In experiments on unstrained Nb5N6 (P63/mcm), a = 5.193, c = 10.38 Å (diffraction). Nb5N6 (P6_3/mcm) ((0001) biaxial strain, ε = +3%) was studied in r2SCAN, where its length of lattice vector a equals 5.365 angstrom, its c equals 10.22 angstrom, its mass per unit volume equals 7.149 g/cm³, its mean nearest-neighbour (NN) spacing equals 2.170 angstrom, its distance from nitrogen to the closest atom in its first coordination shell equals 2.152 angstrom and its maximum first-shell bond length around nitrogen equals 2.223 angstrom.
Within r²SCAN+D3(BJ), NbPtTe4 (P2/m) (at 1.5 gigapascals) is found to have a length of lattice vector a of 5.849 angstrom, a cell length b of 3.847 angstrom, a c of 6.950 angstrom, a mass per unit volume of 8.478 g/cm³, a mean nearest-neighbour (NN) spacing of 2.720 angstrom and a distance from tellurium to the closest atom in its first coordination shell of 2.679 angstrom.
Cu2NiSn (Amm2) ((001) biaxial strain, ε = -1%) was studied in PBEsol, where its length of lattice vector a equals 4.210 angstrom, its cell length b equals 5.376 angstrom, its c equals 9.321 angstrom, its mass per unit volume equals 9.588 g/cm³, its mean nearest-neighbour (NN) spacing equals 2.561 angstrom and its distance from copper to the closest atom in its first coordination shell equals 2.505 angstrom.
Cu2GaAlO4 (P-3m1) (+1% axial strain in the [0001] direction) was studied in PBEsol, where its length of lattice vector a equals 2.904 angstrom, its c equals 11.48 angstrom, its mass per unit volume equals 5.701 g/cm³, its mean nearest-neighbour (NN) spacing equals 1.887 angstrom, its distance from oxygen to the closest atom in its first coordination shell equals 1.863 angstrom and its maximum first-shell bond length around oxygen equals 1.978 angstrom.
Cr3MnP4O16 (Pm) was studied in PBE+U, where its length of lattice vector a equals 4.805 angstrom, its cell length b equals 5.807 angstrom, its c equals 9.863 angstrom and its β (conventional cell) equals 90.80 °.
Within PBE, Al4C2Ge (R3m) is found to have a length of lattice vector a of 3.227 angstrom, a c of 34.21 angstrom, a mass per unit volume of 3.303 g/cm³, a mean nearest-neighbour (NN) spacing of 2.137 angstrom, a distance from aluminum to the closest atom in its first coordination shell of 1.890 angstrom and a maximum first-shell bond length around aluminum of 2.393 angstrom.
CrNbS4 (P-6m2) (at 6 GPa) was studied in rVV10 (remark: doubtful), where its length of lattice vector a equals 3.182 angstrom, its c equals 11.47 angstrom, its mass per unit volume equals 4.510 g/cm³, its mean nearest-neighbour (NN) spacing equals 2.391 angstrom, its distance from niobium to the closest atom in its first coordination shell equals 2.453 angstrom and its maximum first-shell bond length around niobium equals 2.453 angstrom.
Experiment gives YRh3B (Pm-3m) a = 4.163 Å (polycrystal, powder X-ray diffraction). perovskite-type YRh3B (Pm-3m) was studied in r2SCAN, where its length of lattice vector a equals 4.179 angstrom, its mass per unit volume equals 9.296 g/cm³, its mean nearest-neighbour (NN) spacing equals 2.262 angstrom, its distance from boron to the closest atom in its first coordination shell equals 2.089 angstrom and its maximum first-shell bond length around boron equals 2.089 angstrom.
La2IrAuSi2 (Imm2) (-1.5% axial strain in the [100] direction) was studied in PBEsol, where its length of lattice vector a equals 4.164 angstrom, its cell length b equals 4.281 angstrom, its c equals 14.67 angstrom, its mass per unit volume equals 9.185 g/cm³, its mean nearest-neighbour (NN) spacing equals 2.658 angstrom and its distance from gold to the closest atom in its first coordination shell equals 2.493 angstrom.
Within PBE, Ti2HfCN2 (P3m1) is found to have a length of lattice vector a of 3.109 angstrom, a c of 15.13 angstrom, a mass per unit volume of 8.238 g/cm³, a mean nearest-neighbour (NN) spacing of 2.175 angstrom, a distance from titanium to the closest atom in its first coordination shell of 2.145 angstrom and a maximum first-shell bond length around titanium of 2.219 angstrom.
Within PBE, Ba2ZnTeO6 (Fm-3m) is found to have a length of lattice vector a of 8.263 angstrom, a mass per unit volume of 6.637 g/cm³ and a mean nearest-neighbour (NN) spacing of 2.179 angstrom.
Within PBEsol, In4GaAlN6 (P3m1) is found to have a length of lattice vector a of 3.404 angstrom, a c of 16.66 angstrom, a mass per unit volume of 6.357 g/cm³ and a mean nearest-neighbour (NN) spacing of 2.041 angstrom.